At the TASK level, a lead-on-indium substitution in K2NaInSb2 in Cmce (1 out of 4) shows a maximum site-projected spin moment of 0.093 μB. At the HSE12 level, the (010) surface of SrZnO2 in Pnma (8.3 Å film) shows a calculated band-gap energy of 3.40 eV. Measurements on SrZnO2 (Pnma) find a band gap of 3.95 eV (nanostructure, optical absorption edge). According to HSE06, a neutral iridium vacancy in WIr3 in Pm-3m (32-atom host supercell) has a density of states within about 0.4 eV of the Fermi energy of 0.454 states/eV per atom. According to PBEsol, the neutral tin self-interstitial in Sc3SnN2 in P6_3/mmc (36-atom host supercell, chemical potentials taken from the elemental phases) has a formation energy of 5.72 eV. According to HSE06, the (110) surface of CaZnP in C2/m (14.9 Å film) has a calculated band-gap energy of 0.00 eV. According to HSE06, a (110)-oriented La2H5 surface in I4_1/amd (7.8 Å thin film) (remark: doubtful: it includes the strain energy of another functional's geometry) has a surface energy of 0.84 J/m^2. At the optPBE-vdW level, a neutral ruthenium antisite on the copper site (site 8 of 8) in RuNiCu8Al2 in P3m1 (36-atom host supercell, chemical potentials taken from the elemental phases) shows a formation energy of -0.10 eV. At the HSE06 level, a zinc-on-gallium substitution (site 3 of 3) in YCu6Ga6 in C2/m (1 out of 12) shows a density of states within about 0.4 eV of the Fermi energy of 0.210 states/eV per atom. At the HSE06 level, CuInTe2 in R3m shows a density of states within about 0.4 eV of the Fermi energy of 0.051 states/eV per atom. According to HSE06, Sn11Si in C2 has a ΔH_f of 0.13 eV per atom. At the PBEsol level, K2PtI4 in P4/mmm shows a calculated band-gap energy of 1.12 eV. At the HSE12s level, Ba4ZnIn2 in I4/mmm shows a density of states within about 0.4 eV of the Fermi energy of 0.848 states/eV per atom. According to MACE-MPA-0 (machine-learned potential), Zr3Ta2C5 in C2/m has a ΔH_f of -0.83 eV per atom. At the SevenNet-0 (machine-learned potential) level, Ba4Pb2HfO8 in I4/mmm shows a Debye temperature from elastic constants of 267.4 K. At the PET-MAD-S 1.6 (machine-learned potential) level, a neutral gold vacancy in Mg3Y3Au2Cu in P31m (27-atom host supercell, chemical potentials taken from the elemental phases) shows a formation energy of 2.44 eV. According to HSE06, a (110)-oriented Ta4Ir5Zn surface in P4/mmm (8.1 Å thin film) (remark: doubtful: it includes the strain energy of another functional's geometry) has a surface energy of 2.88 J/m^2. According to HSE06, a (100)-oriented Y2HfGa2 surface in P4/mbm (10.9 Å thin film) has a WF of 3.09 eV. At the N12-SX level, a bromine-on-sulfur substitution (2-fold site) in RbFeS2 in C2/m (1 out of 20) (remark: doubtful) shows a calculated width of the largest electronic gap close to E_F of 1.718 eV and a calculated E_LUMO − E_HOMO of 1.718 eV. According to r2SCAN, a zinc-on-aluminum substitution in TiCu3Al2 in P6_3/mmc (1 out of 12) has a substitution energy of 0.55 eV. According to mBEEF, CoMgIn3 in Pm-3m has a ΔH_f of 0.07 eV per atom. According to HISS, VAu7Cu8 in Fmmm (near configuration) has a density of states within about 0.4 eV of the Fermi energy of 0.254 states/eV per atom. According to r2SCAN, In2BP3 in I-4m2 has a m_h* (harmonic average over directions) of 0.194 m_e. According to PBEsol, a (100)-oriented ordered Hg0.6Zn0.4Te surface in I-4m2 (6.7 Å thin film) has a calculated band-gap energy of 0.95 eV. At the PBEsol level, a copper-on-palladium substitution in MgPd3Au3 in P6_3/m (1 out of 12) shows a density of states within about 0.4 eV of the Fermi energy of 0.346 states/eV per atom.